## Rb2PdS2 in Immm, orthorhombic
CAM-B3LYP results
theoretical direct gap Eg,dir: 5.801 eV

## rock-salt YN, [001] axis strained uniaxially by +1.5%
QSGW results
theoretical direct gap Eg,dir: 1.857 eV
measured: unstrained YN (Fm-3m): smallest direct gap 1.45 eV (powder, optical absorption edge)